Formula, Symmetry, System, Theory, Remark, Mean atomic volume [Å^3/atom], experiment
wurtzite GaN, P63mc, -, r2SCAN+D3(BJ)-ATM, -, 11.3, volume = 11.52 Å³/atom (diffraction)
In2GaN3, Imm2, -, PBEsol, -, 14.0, -
Pb2MnHgO4, P4/mmm, pressurized to 7.5 GPa, PET-OMat-S (machine-learned potential), -, 15.7, -
Ba2CaNb3O9, Cmmm, [100] axis strained uniaxially by -2%, PBEsol, -, 13.1, -
MoWS4, P-6m2, -, rev-vdW-DF2, -, 17.9, -
VPt3Se8, P2/m, -, LDA, -, 20.0, -
Nb2CN, Pm, -, r2SCAN, -, 11.1, -
Na2MgSn, P63/mmc, [0001] axis strained uniaxially by +1%, WC, -, 27.9, "unstrained Na2MgSn (P63/mmc): volume = 27.85 Å³/atom (293 K, diffraction)"
Co3Pd, Imm2, -3.6% biaxial strain in the (010) plane, PBEsol, -, 11.0, -
SmGdSe3, Pnma, -, PBE+U, -, 25.9, -
wurtzite AlP, -, -, PBEsol, -, 20.5, -
Sr2CdAlBi4, I-4m2, -4.5% equibiaxial strain in (001), CHGNet 0.3.0 (machine-learned potential), doubtful: it relaxed to a cell whose proportions differ from the given one's by over 8%, 30.7, -
Mo3RuPt2Si3, P3m1, -, PET-OMat-S (machine-learned potential), -, 16.9, -
W2Mo2GeSi7, P4mm, +1.2% equibiaxial strain in (001), r2SCAN, -, 13.9, -
InSb, P-6m2, -, PET-OMAD-S (machine-learned potential), -, 26.2, InSb (F-43m): volume = 34.12 Å³/atom (diffraction)
HfCo5NiGe6, Cmm2, -, r2SCAN, "doubtful: the run may have ended in a false, metastable or unconverged electronic or spin state", 13.0, -
Ni2GaBi, Pmc21, [001] axis strained uniaxially by +2.4%, PET-MAD-S 1.6 (machine-learned potential), -, 16.4, -
Y2Mn5Fe6Co6, R-3m, -, PBE, -, 12.8, -
Ta4Si3Ge, Pmmm, -, PBE, -, 16.1, -
B2 PdIn, -, +1% equibiaxial strain in (001), PBE, -, 18.2, -
WMoSe4, P-6m2, -, LDA, -, 19.6, -
MnFe2, P-3m1, +0.75% equibiaxial strain in (0001), MACE-MPA-0 (machine-learned potential), -, 11.2, -
Pb4C3Ge, P3m1, -, rev-vdW-DF2, -, 21.9, -
MgGeO3, I4/mcm, -, MACE-MPA-0 (machine-learned potential), -, 9.8, "MgGeO3 (C2/c): volume = 10.88 Å³/atom (293 K, diffraction)"
AgCu2In, F-43m, pressurized to 4 GPa, PBE, -, 15.5, -
Hf2Ti2CN3, R-3m, [0001] axis strained uniaxially by +1.5%, PBE, -, 11.0, -
Mg2Zn3O5, R3m, pressurized to 4.5 GPa, MACE-MPA-0 (machine-learned potential), -, 11.9, -
SiO2, P213, -, BKS (force field), -, 14.1, volume = 15.29 Å³/atom (diffraction)
NbW3S2Se6, Cm, -0.8% equibiaxial strain in (001), PBE+D3(BJ), -, 19.2, -
BaCaZr2O6, P4/mmm, started as P4/mmm (form 2), SevenNet-0 (machine-learned potential), -, 14.9, -
CsCl-type LiAu, Pm-3m, +1% equibiaxial strain in (111), PBEsol, -, 14.5, -
CsPbCl3, I4/mcm, -, PBEsol, -, 34.3, CsPbCl3 (Pm-3m): volume = 35.22 Å³/atom (diffraction)